First-principles data

Cs3TlPb4Br12 [Pm] was studied in AM05, where its average volume per atom equals 38 Å^3/atom.
hexagonal FeGe was studied in DFT-PBE, where its average volume per atom equals 14 Å^3/atom. Experimentally, FeGe (P213) has a volume of 12.89 Å³/atom (diffraction).
The (110) surface of ZrTiC2 [P4/mmm] (9.1 Å film) was studied in DFT-PBE, where its calculated band gap equals 0.0 eV.
The (110) surface of Pt [Fm-3m] (4.2 Å film) was studied in DFT-PBEsol, where its calculated band gap equals 0.0 eV. Experimentally, bulk Pt (Fm-3m) has a band gap of 0 eV (a metal, no gap).